Computed values

* Si2C(100) slab (#44), 6.5-Å-thick slab: DFT (PBEsol) calculated direct gap Eg,dir 0.469 eV
* Li4CaMgSi2 (R3m), (11-20) surface, 11.2 Å film: r2SCAN+D4 calculated direct gap Eg,dir 0.376 eV
* HfTiC2 (R-3m), (10-10) surface, 3.7 Å film: r2SCAN meta-GGA calculated direct gap Eg,dir 0.657 eV
* SnGeSb4Se8 (#8), 2D sheet, thickness 1 layer: HSE06@PBE (remark: doubtful: the step to a band edge, which was taken from another method's bands, may not hold here) calculated direct gap Eg,dir 0.482 eV
* PbSn2O3(010) slab (#11), 3.9-Å-thick slab: HSE06@PBE calculated direct gap Eg,dir 2.344 eV
* Ga3PAs2(11-20) slab (#156), 7.9-Å-thick slab: PBE0@PBE calculated direct gap Eg,dir 2.857 eV
* BiSbSeTe2 (#8): LAK calculated direct gap Eg,dir 0.377 eV
* W2SeTe3 (#12), 2D sheet, 2-layer slab: HSE06@PBE calculated direct gap Eg,dir 1.539 eV
* 3R-MoSSe (R3m): HSE06 hybrid DFT calculated direct gap Eg,dir 2.151 eV
* BeZnSe2 (P3m1): HSE06@PBE calculated direct gap Eg,dir 3.134 eV
* CdZn3O4 (Cm), (010) surface, 6.6 Å film: DFT (PBE) calculated direct gap Eg,dir 1.178 eV; vs observed: CdZn3O4 (alloy, P63mc): band gap = 2.46 eV (film, near-band-edge luminescence)
* akimotoite (MgSiO3) (R-3): HSE06@PBE calculated direct gap Eg,dir 8.227 eV; vs observed: MgSiO3 (enstatite, Pbca): band gap = 8.8 eV (300 K, normal-incidence specular reflectance)
* SnSi(100) slab (#51), 4.2 Å layer with hydrogen surface passivation: DFT (PBE) calculated direct gap Eg,dir 0.298 eV
* Ga2AsSb, (11-20)-oriented slab, slab thickness ca. 8 Å, Miller indices {110} in the underlying cubic lattice, N substitution at the outermost As positions: HSEsol calculated direct gap Eg,dir 0.647 eV
* wurtzite CdSe(10-10) slab, 3.7-Å-thick slab: HSE06@PBE calculated direct gap Eg,dir 2.529 eV; vs observed: bulk CdSe (wurtzite, P63mc): band gap = 1.73 eV
* MgZn3S3Se (Cm): DFT (PBEsol) calculated direct gap Eg,dir 1.904 eV